Simulation summary

formula, space group, case, measured, theory, remark, result
Ga6As5Sb, R3, -, -, r2SCAN, -, calculated width of the largest electronic gap close to EF 0.539 eV; calculated electronic gap between occupied and empty levels 0.539 eV
InGa2As3, Cm, -, -, PBE0@PBE, -, calculated width of the largest electronic gap close to EF 1.596 eV; calculated electronic gap between occupied and empty levels 1.596 eV
GeSi5, Imm2, "As replacing Si (next to 4 Si), 20% As substitution", -, SCAN, -, calculated width of the largest electronic gap close to EF 0.822 eV; calculated electronic gap between occupied and empty levels 0.000 eV
Sr2SnS4, Ama2, "neutral Sn vacancy, 28-atom cell", -, LDA, -, calculated width of the largest electronic gap close to EF 1.148 eV; calculated electronic gap between occupied and empty levels 1.148 eV
YInAlN3, P3m1, "neutral Al interstitial, 24-atom cell", -, PBE, -, calculated width of the largest electronic gap close to EF 0.951 eV; calculated electronic gap between occupied and empty levels 0.000 eV
ordered Mg3Sb0.5As1.5, Cm, "neutral Mg vacancy (site 1 of 6), supercell of 30 atoms", -, r2SCAN, -, calculated width of the largest electronic gap close to EF 1.137 eV; calculated electronic gap between occupied and empty levels 0.000 eV
MgZn2O3, P21, "neutral Zn vacancy (site 1 of 2), 24-atom cell", "MgZn2O3 (alloy, P63mc): band gap = 3.99 eV (film, optical transmission)", B3LYP, -, calculated width of the largest electronic gap close to EF 1.937 eV; calculated electronic gap between occupied and empty levels 0.000 eV; total magnetization of the cell 2 Bohr magnetons; largest on-site spin moment 0.455 Bohr magnetons
WMo3S2Se6, P3m1, "neutral Se vacancy (site 4 of 6), supercell of 36 atoms", -, PBE+D3(BJ), -, calculated width of the largest electronic gap close to EF 0.378 eV; calculated electronic gap between occupied and empty levels 0.378 eV
carbon (C), -, "B on a lattice site in a sheet, 12.5% B substitution", -, PW91, doubtful, calculated width of the largest electronic gap close to EF 0.560 eV
Mg4HfN4, P-43m, "neutral Hf-on-Mg antisite (site 1 of 2), 36-atom cell", -, PBEsol, "doubtful: the moment doesn't fit the electron count, so bands are partly filled on this k-mesh", calculated width of the largest electronic gap close to EF 2.208 eV; calculated electronic gap between occupied and empty levels 0.000 eV
Ge4Si, I-4m2, -, "Ge0.8Si0.2 (diamond, random alloy, Fd-3m): band gap = 0.85 eV (300 K)", PBE, -, calculated width of the largest electronic gap close to EF 0.252 eV; calculated electronic gap between occupied and empty levels 0.252 eV
ordered Mg0.2Zn0.8O, Cm, "neutral Zn vacancy (site 4 of 4), supercell of 30 atoms", "Mg0.2Zn0.8O (wurtzite, P63mc): band gap = 3.58 eV (film, 300 K, UV-Vis transmittance and reflectance)", PBE, -, calculated width of the largest electronic gap close to EF 1.312 eV; calculated electronic gap between occupied and empty levels 0.000 eV